First-principles data

compound & symmetry & system & theory & remark & result & measured \\
\hline
AuS$_2$I & C222$_1$ & - & r2SCAN+rVV10 & - & calculated minimum direct energy gap 0.819 eV & - \\
TiPt2S3Se3 & P3m1 & +0.8% biaxial strain in the (0001) plane & HSE06+D3 & - & calculated minimum direct energy gap 0.879 eV; E$_{strain}$ 1.488 meV per atom; average in-plane normal stress (+ tensile, − compressive) 1.446 GPa & - \\
lanthanum stannate (La$_2$Sn$_2$O$_7$) & Fd$\bar{3}$m & -3% uniaxial strain along [110] & GW (G0W0@r2SCAN) & - & calculated minimum direct energy gap 4.724 eV & unstrained La2Sn2O7 (cubic, Fd-3m): optical gap 3.93 eV (hydrothermal powder, 13 nm crystallites, from absorption edge, UV-vis diffuse reflectance) \\
r-BN & R3m & +4.5% shear strain between [1-100] and [11-20] & DFT-HSE06 & - & calculated minimum direct energy gap 6.107 eV & BN (hexagonal (h-BN), P63/mmc): smallest direct gap 6.4 eV (film, 300 K, photocurrent spectroscopy) \\
AuC$_6$F$_5$ & Cmcm & - & mTASK & - & calculated minimum direct energy gap 3.039 eV & - \\
Ba2YNbO6 & Fm-3m & - & HSE06@PBE & - & calculated minimum direct energy gap 4.880 eV & band gap 3.8 eV (powder, diffuse reflectance) \\
CuAl$_3$As$_2$S$_2$ & P$\bar{4}$m2 & - & DFT-PBEsol & - & calculated minimum direct energy gap 1.144 eV & - \\
Ca$_2$GeS$_4$ & P2$_1$/m & - & DFT-r2SCAN & - & calculated minimum direct energy gap 2.678 eV & - \\
Fe3AlInSi3 & P-1 & +2% biaxial strain in the (001) plane, other dimensions held & evGW0@r2SCAN & doubtful & calculated minimum direct energy gap 0.804 eV & - \\
Ga4PAsSb2 & I-42m & - & DFT-r2SCAN & - & calculated minimum direct energy gap 0.631 eV & - \\
trifluorophosphine (PF$_3$) & Ama2 & at 8 GPa & DFT-r2SCAN & - & calculated minimum direct energy gap 6.267 eV & - \\
VNO$_2$F$_6$ & Cmmm & - & HSE06+D3 & - & calculated minimum direct energy gap 5.133 eV & - \\
magnesium metasilicate (MgSiO$_3$) & P2$_1$/c & +2% biaxial strain in the (100) plane & r2SCAN+D3(BJ) & - & calculated minimum direct energy gap 5.619 eV & unstrained MgSiO3 (enstatite, Pbca): band gap 8.8 eV (300 K, normal-incidence specular reflectance) \\
orthorhombic SZO & Pnma & +1% biaxial strain in the (100) plane & vdW-DF3-opt2 & - & calculated minimum direct energy gap 3.716 eV & - \\
Mg5TeSe4 & Immm & +2% biaxial strain in the (100) plane & DFT-HSE06 & - & calculated minimum direct energy gap 1.450 eV; hole effective mass (harmonic mean over directions) 0.409 m_e; E$_{strain}$ 6.846 meV per atom; average in-plane normal stress (+ tensile, − compressive) 2.532 GPa & - \\
ScAlBr$_6$ & Fm$\bar{3}$m & on the lattice of ScGaBr6 & DD-r2SCANH & - & calculated minimum direct energy gap 3.318 eV & - \\
NaInAsH & P6$_3$mc & - & DD-RSH-CAM & - & calculated minimum direct energy gap 1.833 eV & - \\
nitrogen (N) & C222$_1$ & - & DFT (LDA) & - & calculated minimum direct energy gap 7.021 eV & N2 (Pa-3): optical gap 8.5 eV (film, 6 K, VUV absorption) \\
C4H11NO2Se & Pmn21 & on the lattice of C4H11NO2S & GW (G0W0@HSE06) & - & calculated minimum direct energy gap 7.632 eV & - \\
silver metasilicate (Ag$_2$SiO$_3$) & P2$_1$2$_1$2$_1$ & -1.6% uniaxial strain along [010] & r2SCANh & - & calculated minimum direct energy gap 1.708 eV & - \\
germanium diselenide (GeSe$_2$) & I$\bar{4}$2d & -1.5% biaxial strain in the (110) plane, other dimensions held & HISS & - & calculated minimum direct energy gap 3.223 eV & unstrained GeSe2 (P21/c): band gap 2.5 eV (crystalline) \\
C6H5AsO3 & P21/m & at 1 GPa & DFT (LDA) & - & calculated minimum direct energy gap 2.275 eV & - \\
O1-NiO2 & P-3m1 & +1.6% uniaxial strain along [1-100] & PBEsol0 & - & calculated minimum direct energy gap 3.544 eV & - \\
Cs$_2$LiAlH$_6$ & Fm$\bar{3}$m & on the lattice of Rb2LiAlH6 & DFT-HSE06 & - & calculated minimum direct energy gap 4.136 eV; hole effective mass (harmonic mean over directions) 0.711 m_e; median optical transition energy 8.537 eV & - \\